DFT results

RaAlInBr6 (space group R3) by PET-MAD-S 1.6+D3(BJ) (machine-learned potential) → volume per atom 37.3 Å³ per atom
ordered Cd₀.₂₅Zn₀.₇₅S₀.₂₅Te₀.₇₅ (space group R3m) by PBEsol+U+SOC → volume per atom 27.2 Å³ per atom
YAgO₂ (space group P6₃/mmc), under an applied pressure of 4 GPa by r²SCAN → volume per atom 16.0 Å³ per atom
InAlSTe (space group Pm), -1% biaxial strain in the (001) plane by PBEsol → volume per atom 25.1 Å³ per atom
Nb₃Cu₂ (space group I4/mmm) by PBEsol → volume per atom 15.3 Å³ per atom
LaGa₂Ge₂ (space group I4/mmm) by r2SCAN+D3(BJ)-ATM → volume per atom 20.9 Å³ per atom
Al₃PAs₂ (space group P3m1) by AM05 → volume per atom 22.1 Å³ per atom
Ruddlesden-Popper barium orthostannate, uniaxial strain ε = +1% along [001] by mBEEF → volume per atom 16.7 Å³ per atom; vs experiment: unstrained Ba2SnO4 (I4/mmm): volume 16.17 Å³/atom (diffraction)
Cu4Si (space group I4/m), +2.25% uniaxial strain along [001] by PBEsol → volume per atom 11.5 Å³ per atom
MgHg₂Te₃ (space group Imm2), under an applied pressure of 4 GPa by HSE06 → volume per atom 32.0 Å³ per atom
MnCuPtAu (space group Pmmm) by PBEsol → volume per atom 14.3 Å³ per atom
ramsdellite titanium dioxide (space group Pnma) by rigid-ion Morse (force field) → volume per atom 11.4 Å³ per atom; vs experiment: volume 11.43 Å³/atom (diffraction)